Calculated properties

Mg₈Au₃Bi₂ (010) surface (Cmmm), thickness t = 7.3 Å
functional: HSE12s
WF: 4.36 eV

CaZrO₃, thin film exposing the (010) face, thickness t ≈ 10 Å (ordered-cell indices), Mg substitution at the outermost Ca sites
functional: HSE06 hybrid DFT
computed band gap Eg: 4.12 eV

Sc₃NiAl₅ (P31m), point defect Arᵢ⁰, vs. pure elements, 27 atoms/cell
functional: AM05
remark: doubtful: it includes the strain energy of another functional's geometry
formation energy: 6.20 eV

Zr2Ni7 (C2/m)
functional: HSE06 hybrid DFT
D(E) averaged from about 0.2 eV below to about 0.2 eV above EF: 0.513 states/eV per atom

Pb₂CdTe₃ (112̄0) surface (P3̄m1), thickness t = 11.1 Å
functional: DFT (PBEsol)
ionisation energy: 4.78 eV

Ba₃ScHf₂O₉ (P3̄m1), point defect V_Hf⁰, vs. pure elements, 30 atoms/cell
functional: HSE06 hybrid DFT
remark: doubtful: it includes the strain energy of another functional's geometry
formation energy: 21.16 eV

RbSmSe2 (R-3m), (11-20) surface, 4.3 Å film
functional: HSE06 hybrid DFT
maximum spin magnetic moment on a single atom: 4.991 Bohr magnetons

V2Ni8AlGa (P-1)
functional: DFT (PBEsol)
remark: doubtful: it relaxed to a cell whose proportions differ from the given one's by over 8%
polycrystalline P-wave velocity: 6.245 km s⁻¹
polycrystalline shear wave velocity: 3.169 km s⁻¹
Debye temperature from elastic constants: 473.6 K

TlCrVI₆ (112̄0) surface (P312), thickness t = 7.1 Å
functional: DFT-LDA
maximum spin magnetic moment on a single atom: 3.474 Bohr magnetons

ordered Cs₀.₂₅Rb₀.₇₅Hg (P1)
functional: HSE12s+SOC
D(E) averaged from about 0.4 eV below to about 0.4 eV above EF: 0.549 states/eV per atom

Y₂CN₂O₂ (112̄0) surface (P3̄m1), thickness t = 7.4 Å
functional: DFT (PBEsol)
surface energy γ: 1.02 J m-2

Pb4SnSSe4 (I4/m), (100) surface, 14.3 Å film
functional: r2SCAN meta-GGA
ionisation energy: 4.51 eV

TaIrRhZn (I4̄m2), point defect Ta_Zn⁰, vs. pure elements, 32 atoms/cell
functional: SevenNet-0 (machine-learned potential)
remark: doubtful: it relaxed to a cell whose proportions differ from the given one's by over 8%
formation energy: 0.44 eV

Au₂AsPO₈ (P4̄)
functional: HSE06 hybrid DFT
G_VRH: 41.97 GPa
modulus of elasticity (Hill average): 101.5 GPa
alloy formation enthalpy from the I4̄ parent compounds AuAsO₄ and AuPO₄: 7.295 meV atom⁻¹
νH: 0.209
polycrystalline P-wave velocity: 4.177 km s⁻¹
polycrystalline shear wave velocity: 2.534 km s⁻¹

Nb₅Si₃ (Fmmm)
functional: HSE12s
D(E) averaged from about 0.4 eV below to about 0.4 eV above EF: 0.325 states/eV per atom

SrLaCuS3 (Cmcm)
functional: r2SCAN meta-GGA
computed band gap Eg: 1.71 eV
experimental value: SrLaCuS3 (alloy, Pnma): band gap 1.86 eV (diffuse reflectance)

Ti₃Pd₂PtIn₃ (P6̄2m)
functional: DFT (PBEsol)
enthalpy of formation: -0.49 eV/atom

MgVO₂ (I4₁/amd), point defect Ti_V, site fraction 1/8
functional: r²SCAN+D3(BJ)
total spin moment ms of the cell: 1 Bohr magnetons
maximum spin magnetic moment on a single atom: 2.292 Bohr magnetons

ScHf3Te8 (C2/m)
functional: r²SCAN+D3(BJ)
cell volume per atom: 31.3 Å3/atom

CaMnFeSi2 (I-4m2), (100) surface, 7.7 Å film
functional: r2SCAN meta-GGA
surface energy γ: 1.56 J m-2

ordered PdSe₀.₅S₁.₅ (P2₁)
functional: HSE06 hybrid DFT
remark: doubtful: it relaxed to a cell whose proportions differ from the given one's by over 8%
cell volume per atom: 22.9 Å3/atom

PtTa₂S₄Se₂ (C2/m)
functional: HSE06+D3(BJ)
computed band gap Eg: 0.00 eV

SrIr₂B₂ (Fddd), point defect V_B⁰, vs. pure elements, 30 atoms/cell
functional: r2SCAN meta-GGA
formation energy: 2.62 eV

Fe₆GaGe (P6̄m2), point defect Ge_Fe⁰ (site 2 of 2), vs. pure elements, 24 atoms/cell
functional: MACE-MPA-0 (machine-learned potential)
formation energy: 0.54 eV

HHgOF (P2₁2₁2₁)
functional: DD-RSH-CAM
computed width of the largest electronic gap close to EF: 4.506 eV
computed E_gap (HOMO-LUMO): 4.506 eV

CoNiAl12 (P-1)
functional: MACE-MPA-0 (machine-learned potential)
enthalpy of formation: -0.16 eV/atom

B5P2AsBi2 (P1)
functional: r2SCAN meta-GGA
enthalpy of formation: 0.19 eV/atom

Ti₇CN₆ (C2/m), point defect V_N⁰ (site 1 of 3), 42-atom supercell
functional: DFT (PBEsol)
D(E) averaged from about 0.4 eV below to about 0.4 eV above EF: 0.388 states/eV per atom

Mg2SSe (Pmmn), (010) surface, 5.3 Å film
functional: optB86b-vdW
remark: doubtful: it includes the strain energy of another functional's geometry
surface energy γ: 0.51 J m-2

Sr₂Bi₂O₅ (P2₁/m), point defect Ge_Bi (site 2 of 2), site fraction 1/8
functional: optPBE-vdW
remark: doubtful: it includes the strain energy of another functional's geometry
ΔE_sub: -0.42 eV

ZrNbN₂ (P6₃mc), point defect Hf_Zr, 25% Hf-doped
functional: r2SCAN meta-GGA
unit-cell parameter a: 3.158 Å
c-axis lattice parameter: 10.67 Å
average bond length at the dopant site (6 nearest neighbors): 2.240 Å
ΔV/V (per-atom volumes): -0.427 %

Ta₃Al₂C (001) surface (P4₁32), thickness t = 8.8 Å
functional: MS1
WF: 3.99 eV